Crystal, Space group, System, Method, Remark, Result, observed
orthorhombic BaIr, #63, -, BLYP, -, density of states within about 0.2 eV of the Fermi energy 0.533 states/eV per atom, -
CO2, R-3c, at 3 GPa, PET-OMAD-S+D3(BJ) (machine-learned potential), without LO-TO splitting, highest phonon wavenumber at q = 0 (without LO–TO splitting) 2399 cm^-1, "CO2 (alpha-CO2 (cubic), Pa-3): highest zone-centre phonon = 2344 cm⁻¹ (film, 65 K, infrared transmission spectroscopy)"
RuCu2Al3, P-3m1, -, WC, -, theoretical band gap 0.00 eV, -
CrIr2, Cm, -, PBEsol, -, ΔEf -0.17 eV atom⁻¹, -